Computed values

Task: estimate the GGA-PBE result for Pd8In3Sn (P-6m2) (at 4 GPa).
Answer: volume 16.7 Å^3/atom

Task: estimate the GGA-PBE result for PtNiCu₂Al₄ (Pmmm, #47) (-3% biaxial strain in the (001) plane).
Answer: longest Al–X distance (X = first-shell neighbor) 3.331 angstrom and (001) out-of-plane strain 5.246 %

Task: estimate the PBE+D3(BJ) result for a sheet of MgCdCl4 (remark: doubtful; without LO-TO splitting).
Answer: top zone-centre optical mode 378 cm^-1

Q: What does LDA give for SnSi5 (C2/m) (+3% biaxial strain in the (100) plane)?
A: The volume is 22.8 Å^3/atom.

Q: What does GGA-PBEsol give for a freestanding sheet of H₂MnO₂ (+2% biaxial strain in its plane)?
A: The net spin moment is 1.00 Bohr magnetons per atom.

Task: estimate the SCAN result for CoTa2O6 (P42/mnm) (+1.5% uniaxial strain along [100]).
Answer: max. atomic spin moment m_s 2.678 Bohr magnetons

Q: What does GGA-PBEsol give for CsKHfF6 (P3m1)?
A: The E_form is -3.46 eV atom⁻¹.

Q: What does GGA-PBEsol give for LiKF2 (P4/mmm) (on the lattice of LiAgF2)?
A: The computed E_g (direct) is 6.231 eV.

Task: estimate the PBE0@PBE result for wurtzite ZnTe (P63mc).
Answer: computed E_g 2.61 eV
In the lab, ZnTe (P63mc) shows a band gap of 2.3 eV (nanostructure, micro-photoluminescence of single nanowires at room temperature).

Q: What does PBE+D3 give for Pb2CGe (R3m) (+3.6% shear strain between [0001] and [1-100]) (remark: doubtful)?
A: The average Fermi velocity is 8.059 10⁵ m/s.

Q: What does LDA give for Si₄CGe₃ (Amm2, #38)?
A: The DOS within ~0.2 eV of E_F is 0.100 states/eV per atom.

Task: estimate the GGA-PBEsol result for Cu₅Co₃ (P-6m2, #187).
Answer: DOS within ~0.2 eV of E_F 1.216 states/eV per atom, DOS spin polarization near E_F -74.59 % and max. atomic spin moment m_s 1.591 Bohr magnetons

Q: What does LAK give for Al₂Sc₂InGa₂N₇ (Imm2, #44)?
A: The computed E_g is 2.09 eV.

Q: What does GLLB-SC give for ordered Cd₀.₇₅Hg₀.₂₅S₀.₇₅Se₀.₂₅ (Pm, #6)?
A: The computed E_g (direct) is 1.310 eV.

Task: estimate the PBE+U result for Ca₂InVO₆ (C2/m, #12).
Answer: E_form -2.69 eV atom⁻¹

Task: estimate the r²SCAN result for NaCoS₂O₈ (Pnnm, #58).
Answer: max. atomic spin moment m_s 0.010 Bohr magnetons

Task: estimate the GGA-PBE result for Li₂MgMn₃O₈ (R-3m, #166).
Answer: lattice parameter along the a axis 5.775 angstrom, c-axis lattice parameter 14.66 angstrom, ρ 3.894 g/cm3, avg. NN distance r_NN 1.930 angstrom, minimum first-shell coordination distance d_min of Mg 2.064 angstrom and longest Mg–X distance (X = first-shell neighbor) 2.064 angstrom

Q: What does PET-MAD-S 1.6 (machine-learned potential) give for ScTaP2 (P63/mmc) (remark: without LO-TO splitting)?
A: The top zone-centre optical mode is 377 cm^-1.

Task: estimate the PET-OMat-S+D3(BJ) (machine-learned potential) result for AlBN₂ (Pmm2, #25) (at 1 GPa).
Answer: volume 11.3 Å^3/atom

Task: estimate the GGA-PBE result for Au3NbSe4 (P-43m) (remark: without LO-TO splitting).
Answer: top zone-centre optical mode 258 cm^-1

Task: estimate the GGA-PBEsol result for MgZn₅O₆ (Cm, #8) (-1% uniaxial strain along [100]).
Answer: m_h* (harmonic average over directions) 0.577 mₑ, strain-induced change in total energy 0.467 meV atom⁻¹ and stress along the uniaxial loading direction (positive for tension) -1.143 GPa

Q: What does HSE06+D3(BJ)-ATM give for hexagonal BaTiO₃ (-2% uniaxial strain along [1-100])?
A: The computed E_g is 3.31 eV.
In experiments on unstrained BaTiO3 (perovskite, P4mm), the band gap is 3.3 eV (approximate).

Task: estimate the AM05 result for IrCu₂ (I4/mmm, #139) (-1.5% biaxial strain in the (110) plane).
Answer: DOS within ~0.2 eV of E_F 0.889 states/eV per atom, average Fermi velocity 3.770 10⁵ m/s, strain-induced change in total energy 4.659 meV atom⁻¹ and half-trace of the in-plane stress tensor (compression negative) -4.155 GPa

Task: estimate the PET-OMat-S (machine-learned potential) result for PdIr (R-3m) (-2.4% biaxial strain in the (0001) plane).
Answer: volume 14.4 Å^3/atom